DFT results

formula & space group & method & computed band gap [eV] & lab value \\
\hline
Y$_{3}$GaO$_{6}$ & Cmc2$_{1}$, no. 36 & HLE17 & 4.96 & band gap 5.49 eV (powder, UV-visible absorption) \\